compound & space group & case & experiment & theory & calculated electronic band gap [eV] \\
\hline
ceria (CeO2) & Fm-3m & -1.5% biaxial strain in the (001) plane & unstrained CeO2 (fluorite, Fm-3m): band gap 3.2 eV (single crystal, UV-visible absorption) & HSEsol & 3.56 \\
AlBP2 & R3m & - & - & GW (G₀W₀@PBE) & 1.17 \\
zinc-blende AlP & F-43m & ε_biax = +1% in the (001) plane, all other strains zero & unstrained AlP (zinc blende, F-43m): band gap 2.43 eV (298 K) & PBE+D3 & 1.57 \\
B2 CoAl & Pm-3m & uniaxial [110] strain of +2.25%, laterally clamped & unstrained CoAl (Pm-3m): band gap 0 eV (metallic, no gap) & DFT (PBE) & 0.00 \\
AgGaTe2 & I-42d & - & band gap 1.32 eV (chalcopyrite, direct) & HSE06@PBE & 1.11 \\
GaAs & - & -1.2% uniaxial deformation along [110] & unstrained GaAs (cubic, F-43m): band gap 1.4 eV (298 K) & GW (G₀W₀@PBE) & 1.19 \\
Ti2CS & P63/mmc & +1% biaxial strain in the (0001) plane & unstrained Ti2CS (MAX phase, P63/mmc): band gap 0 eV (a metal, no gap) & DFT (PBEsol) & 0.00 \\
wurtzite CdSe & P63mc & - & band gap 1.7 eV (hexagonal) & DFT (PBE) & 0.52 \\
Sr2ZnN2 & I4/mmm & under biaxial strain of +2.25% in the (001) plane & - & DFT (PBE) & 0.87 \\
ordered Sc0.5Ga0.5N & R-3m & at a pressure of 16 GPa & - & HSE03 & 2.37 \\
YBi2O4I & P4/mmm & - & - & revTPSS & 1.53 \\
Ca2ZnP2 & I4/mmm & - & - & TASK & 1.22 \\